{"compound": "BiIn₃Ag₁₂", "space_group": "Im-3m", "method": "DFT (PBEsol)", "cell volume per atom [A^3/atom]": 18}
{"compound": "C₂₂H₂₄S₄", "space_group": "P-1", "method": "HSE06+D3(BJ)", "remark": "doubtful: the cell isn't fully relaxed", "cell volume per atom [A^3/atom]": 10, "lab value": "volume 10.50 Å³/atom (293 K, diffraction)"}
{"compound": "MgRh4CoGa2", "space_group": "P4/mmm", "method": "MACE-MPA-0 (machine-learned potential)", "cell volume per atom [A^3/atom]": 14}
{"compound": "Ni₃VSe₄", "space_group": "Imm2", "method": "DFT (PBEsol)", "cell volume per atom [A^3/atom]": 18}
{"compound": "CuFeBr2I2", "space_group": "P1", "method": "r2SCAN+rVV10", "cell volume per atom [A^3/atom]": 31}
{"compound": "Mg₆S₅Se", "space_group": "C2/m", "method": "HSE06 hybrid DFT", "cell volume per atom [A^3/atom]": 18}
{"compound": "ZrTiNbSb", "space_group": "I4/mmm", "method": "r2SCAN+D3(BJ)-ATM", "cell volume per atom [A^3/atom]": 19}
{"compound": "C4H6O2", "space_group": "Fdd2", "system": "at 8 GPa", "method": "rVV10", "cell volume per atom [A^3/atom]": 7}